First-principles data

Si2CGe [Pmn21], +1.5% biaxial strain in the (001) plane | PBEsol | volume: 15.1 Å^3/atom
Cs3CuS [P63/mmc] | r2SCAN | volume: 53.6 Å^3/atom
aluminum zirconium oxide (Al2Zr2O7) [C2/m, #12], at 12 GPa | r2SCAN | volume: 11.4 Å^3/atom
tetragonal SrTiO3 [I4/mcm, #140], -2.4% biaxial strain in the (001) plane | PET-OMat-S (machine-learned potential) | volume: 11.9 Å^3/atom [experiment: unstrained SrTiO3 (I4/mcm): volume 11.84 Å³/atom (diffraction)]
hafnium zirconium oxide (HfZrO4) [P-4m2, #115], +1% biaxial strain in the (110) plane | MACE-MPA-0 (machine-learned potential) | volume: 11.7 Å^3/atom
defect chalcopyrite ZnGa2S4 [I-4], -2% biaxial strain in the (001) plane | PET-OMAD-S+D3(BJ) (machine-learned potential) | volume: 19.1 Å^3/atom
tin iron niobium oxide (Sn2FeNbO6) [P4/mmm, #123], at 6 GPa | PET-OMat-S (machine-learned potential) | volume: 12.6 Å^3/atom
Mg2Zn2S3Se [P3m1, #156] | PBEsol | volume: 21.7 Å^3/atom
strontium molybdenum niobium oxide (Sr2MoNbO6) [P4/mmm, #123] | LDA | volume: 12.4 Å^3/atom
indium iodide (InI) [Pm-3m, #221] | PET-MAD-S 1.6 (machine-learned potential) | volume: 37.7 Å^3/atom [experiment: InI (Cmcm): volume 37.35 Å³/atom (diffraction)]
lead tin sulfide (PbSnS2) [C2/m, #12] | rev-vdW-DF2 | volume: 25.5 Å^3/atom
BAlN2 [P-4m2], -1.5% biaxial strain in the (001) plane | PET-OMAD-S (machine-learned potential) | volume: 7.9 Å^3/atom
Ca3Y3Sn2 intermetallic [Pmmm, #47] | PET-OMat-S (machine-learned potential) | volume: 29.9 Å^3/atom
cadmium zinc telluride (CdZnTe2) [P3m1, #156], at 1.5 GPa | PBE | volume: 32.0 Å^3/atom
GdZnPO [R-3m, #166] | PBEsol | volume: 16.4 Å^3/atom
Ta2NbAl9 intermetallic [C2/m, #12] | PBE | volume: 16.0 Å^3/atom